1. SiPo (space group R3m): r2SCAN+rVV10 bulk modulus 40 GPa
2. Ca6HfO8 (space group Fm-3m): r2SCAN+rVV10 energy of formation -3.40 eV per atom
3. (121) Mn$_{2}$Ga$_{3}$ surface (space group P4/m): r²SCAN surface energy 0.89 J/m²
4. LiBeAs (space group P4/nmm): HSE calculated band gap 1.58 eV
5. orthorhombic SrHfO$_{3}$ (space group Pnma): G0W0@r2SCAN, before the exciton calculated band gap by G0W0, before the exciton 6.54 eV
6. perovskite GdScO$_{3}$: HSE volume 12.5 Å³ per atom [measured: volume = 12.47 Å³/atom (diffraction)]
7. LiCaCrF$_{6}$ (space group P$\bar{3}$1c): HSE (remark: the magnetic order is undecided) net moment 0.33 μB per atom
8. ZrAsTe (space group Immm): r2SCAN+D4 net moment 0.00 μB per atom
9. ScTiO (space group P4/nmm): r²SCAN net moment 0.00 μB per atom
10. NaBaNb$_{2}$O$_{6}$ (space group P4/mmm): r²SCAN net moment 0.00 μB per atom
11. Sr$_{4}$OCl$_{6}$ (space group P6$_{3}$mc): r²SCAN bulk modulus 39 GPa
12. MgTi4N5 (space group Immm): r²SCAN shear modulus 201 GPa, Young's modulus 482 GPa
13. (10$\bar{1}$1) BaAl$_{2}$H$_{8}$ surface (space group R$\bar{3}$m): r²SCAN ionization potential 6.95 eV
14. YAlSe$_{3}$ (space group Ama2): r2SCAN+rVV10 energy of formation -1.56 eV per atom
15. Ag3BiO4 (space group P63/mmc): HSE calculated band gap 0.00 eV
16. Na$_{2}$Li (space group P4/nmm): r²SCAN calculated band gap 0.00 eV